At the LDA (VWN) level, Cu1 Mg2 Ni1 in Fm3̄m, no. 225 shows a calculated band gap Eg of 0.00 eV.
According to r2SCANh, O4 Sr1 W1 in Cmc2₁, no. 36 has a calculated band gap Eg of 3.44 eV.
According to rev-vdW-DF2, YSi2 in P6/mmm has a calculated band gap Eg of 0.00 eV. Experimentally, YSi2 (phase not stated) has a band gap of 0 eV (metallic, no gap).
According to LDA (VWN), Ni3 Ru2 in C2/m, no. 12 has a calculated band gap Eg of 0.00 eV.
At the PBEsol level, MgLa2Y in P4mm (+1.6% biaxial strain in the (001) plane) shows a calculated band gap Eg of 0.00 eV.
At the HSE06 level, Ca1 F6 La1 Na1 in P3, no. 143 (-3% biaxial strain in the (0001) plane, other dimensions held) shows a calculated band gap Eg of 9.96 eV.
According to HISS, Mg4ZnS2Se3 in Imm2 (-1.5% biaxial strain in the (001) plane) has a calculated band gap Eg of 4.07 eV.
According to HSE06, rhombohedral BiAlO₃ in R3c, no. 161 has a calculated band gap Eg of 4.09 eV.
At the HISS level, beta-YAl3 in R-3m shows a calculated band gap Eg of 0.00 eV.
According to HISS, As1 Ga1 In3 P1 Sb2 in Cm, no. 8 has a calculated band gap Eg of 0.53 eV.
At the HSEsol level, In1 Lu1 O1 Y2 in P4/mmm, no. 123 shows a calculated band gap Eg of 0.00 eV.
At the HSE06 level, cubic MnZrF₆ in Fm3̄m, no. 225 (-0.5% biaxial strain in the (001) plane) shows a calculated band gap Eg of 5.63 eV.
At the DD-r2SCANH+SOC level, Bi1 Br5 I1 In1 Na2 in P1, no. 1 shows a calculated band gap Eg of 2.11 eV.
At the HSE06 level, Sc2GaN3 in C2/m shows a calculated band gap Eg of 1.65 eV.
According to r2SCAN+SOC, Fe3Al2Ge in P-3m1 (remark: doubtful) has a calculated band gap Eg of 0.00 eV.
According to HSE06, AgGa3As2Se2 in P-4m2 (+2.4% biaxial strain in the (110) plane) has a calculated band gap Eg of 0.74 eV.
According to HSE06, Ba2 O6 Sm1 Zr1 in C2/m, no. 12 has a calculated band gap Eg of 1.59 eV.
According to HSE06, La1 P1 S1 Y1 in R3m, no. 160 has a calculated band gap Eg of 0.00 eV.
At the PBEsol+DMFT level, Pt2Mo-type VNi₂ (-1.6% biaxial strain in the (010) plane) shows a calculated band gap Eg of 0.00 eV.
At the r2SCAN+rVV10 level, ilmenite-type ZnSnO₃ shows a calculated band gap Eg of 2.20 eV. Measurements on ZnSnO3 (R-3) find a band gap of 3.7 eV (powder, optical absorption).
At the DD-RSH-CAM level, α-cristobalite SiO2 in P41212 shows a calculated band gap Eg of 10.84 eV. In experiments on SiO2 (phase not stated), the band gap is 9.0 eV (300 K).
According to HSE06, YPd2Al3 in P6/mmm (-1.5% biaxial strain in the (10-10) plane) has a calculated band gap Eg of 0.00 eV.
According to LAK, Al2 Fe1 Ir2 Pd1 Ti2 in P4̄m2, no. 115 (-2% biaxial strain in the (001) plane) has a calculated band gap Eg of 0.00 eV.
According to HSE06, SrAl4S7 in C2/c has a calculated band gap Eg of 3.87 eV.